Calculated properties

In experiments on TiAu (P4/nmm), a = 3.33 Å (TiCu type (B11), room-temperature phase). When B11 TiAu is calculated with PBEsol, the density ρ is 12.38 g/cc, the average nearest-neighbor distance ⟨dNN⟩ is 2.702 Å, the unit cell dimension a is 3.305 Å, the c is 6.014 Å and the mean distance between the gold site and the 9 closest atoms is 2.810 Å.
We ran PBEsol on ordered K0.75Na0.25F (space group #221) and found that its density ρ is 2.586 g/cc, its average nearest-neighbor distance ⟨dNN⟩ is 2.589 Å, its unit cell dimension a is 5.179 Å, its average bond length from Na to its 6 closest atoms is 2.589 Å and its average bond length from K to its 6 closest atoms is 2.589 Å.
We ran PBEsol on MoRu2Al (space group #123) and found that its density ρ is 9.725 g/cc, its average nearest-neighbor distance ⟨dNN⟩ is 2.622 Å, its unit cell dimension a is 4.287 Å, its c is 3.021 Å and its mean distance between the molybdenum site and the 8 closest atoms is 2.622 Å.
When CaMg7Ge4 (space group P-43m) is calculated with PBEsol, the density ρ is 3.085 g/cc, the average nearest-neighbor distance ⟨dNN⟩ is 2.779 Å, the unit cell dimension a is 6.460 Å, the average bond length from Mg to its 4 closest atoms is 2.790 Å and the average bond length from Ca to its 4 closest atoms is 2.852 Å.
We ran PBEsol on RbNa5 (space group #164) and found that its density ρ is 1.257 g/cc, its average nearest-neighbor distance ⟨dNN⟩ is 3.655 Å, its unit cell dimension a is 6.067 Å, its c is 8.303 Å, its average bond length from Rb to its 8 closest atoms is 4.046 Å and its average bond length from Na to its 8 closest atoms is 3.797 Å.
Experimentally, BaO (Fm-3m) has a density of 5.992 g/cm³ (cubic, single crystal, 298 K) and a = 5.523 Å (face-centred cubic). When rocksalt barium oxide is calculated with PBEsol, the density ρ is 6.158 g/cc, the average nearest-neighbor distance ⟨dNN⟩ is 2.744 Å, the unit cell dimension a is 5.489 Å and the mean distance between the barium site and the 6 closest atoms is 2.744 Å.
When LiInSi (space group #216) is calculated with r2SCAN, the density ρ is 4.117 g/cc, the average nearest-neighbor distance ⟨dNN⟩ is 2.697 Å, the unit cell dimension a is 6.230 Å and the mean distance between the indium site and the 4 closest atoms is 2.697 Å.
We ran PBEsol on luzonite AlGa3As4 (space group P-43m) and found that its density ρ is 4.889 g/cc, its average nearest-neighbor distance ⟨dNN⟩ is 2.454 Å, its unit cell dimension a is 5.667 Å, its average bond length from Ga to its 4 closest atoms is 2.454 Å and its average bond length from Al to its 4 closest atoms is 2.454 Å.
Experiment gives Sr2CuO3 (Immm) a = 12.72, b = 3.904, c = 3.496 Å (orthorhombic chain cuprate, powder X-ray diffraction, on the paper's own axes). We ran r2SCAN on distrontium cuprate (space group #71) and found that its density ρ is 5.455 g/cc, its average nearest-neighbor distance ⟨dNN⟩ is 2.138 Å, its unit cell dimension a is 3.516 Å, its b-axis length is 3.934 Å, its c is 12.62 Å and its mean distance between the copper site and the 4 closest atoms is 1.957 Å.
We ran PBEsol on ordered YSb0.75P0.25 (space group #221) and found that its density ρ is 5.765 g/cc, its average nearest-neighbor distance ⟨dNN⟩ is 3.003 Å, its unit cell dimension a is 6.005 Å, its average bond length from Sb to its 6 closest atoms is 3.003 Å and its average bond length from P to its 6 closest atoms is 3.003 Å.
Measurements on unstrained LiCl (rock-salt, Fm-3m) find a density of 2.068 g/cm³ (298 K). We ran r2SCAN on rocksalt lithium chloride (space group #225) (+3% biaxial strain in the (110) plane) and found that its density ρ is 2.042 g/cc, its average nearest-neighbor distance ⟨dNN⟩ is 2.565 Å, its shortest Cl–neighbor distance in the first coordination shell is 2.565 Å, its longest Cl bond length in the first coordination shell is 2.622 Å and its strain along the (110) plane normal is -1.529 %.
As measured, unstrained ReO3 (Pm-3m) has a density of 7.43 g/cm³. When cubic rhenium trioxide (space group #221) (+2.4% biaxial strain in the (001) plane) is calculated with PBEsol, the density ρ is 7.078 g/cc, the average nearest-neighbor distance ⟨dNN⟩ is 1.892 Å, the shortest Re–neighbor distance in the first coordination shell is 1.866 Å, the longest Re bond length in the first coordination shell is 1.918 Å and the strain along the (001) plane normal is -0.380 %.
When TiNbMo2 (space group #10) is calculated with PBEsol, the density ρ is 8.710 g/cc, the average nearest-neighbor distance ⟨dNN⟩ is 2.703 Å, the unit cell dimension a is 2.794 Å, the b-axis length is 4.380 Å, the c is 5.254 Å and the interaxial angle β in the conventional cell is 99.40 deg.
Measurements on LiYS2 (R-3m) find a = 3.898, c = 18.56 Å. When LiYS2 (space group #166) is calculated with PBEsol, the density ρ is 3.389 g/cc, the average nearest-neighbor distance ⟨dNN⟩ is 2.692 Å, the unit cell dimension a is 3.862 Å, the c is 18.21 Å and the mean distance between the lithium site and the 6 closest atoms is 2.687 Å.
When AuGa2 (space group Fm-3m) (-2.4% uniaxial strain along [001]) is calculated with PBEsol, the density ρ is 9.946 g/cc, the average nearest-neighbor distance ⟨dNN⟩ is 2.633 Å, the shortest Ga–neighbor distance in the first coordination shell is 2.633 Å, the longest Ga bond length in the first coordination shell is 2.633 Å and the mean transverse normal strain is 1.060 %.
As measured, Pt2In3 (P-3m1) has a = 4.53, c = 5.51 Å (D5_13). We ran PBEsol on Pt2In3 (space group #164) and found that its density ρ is 12.31 g/cc, its average nearest-neighbor distance ⟨dNN⟩ is 2.725 Å, its unit cell dimension a is 4.541 Å, its c is 5.547 Å and its average distance from the In site to the atoms in its nearest-neighbour shell is 2.959 Å.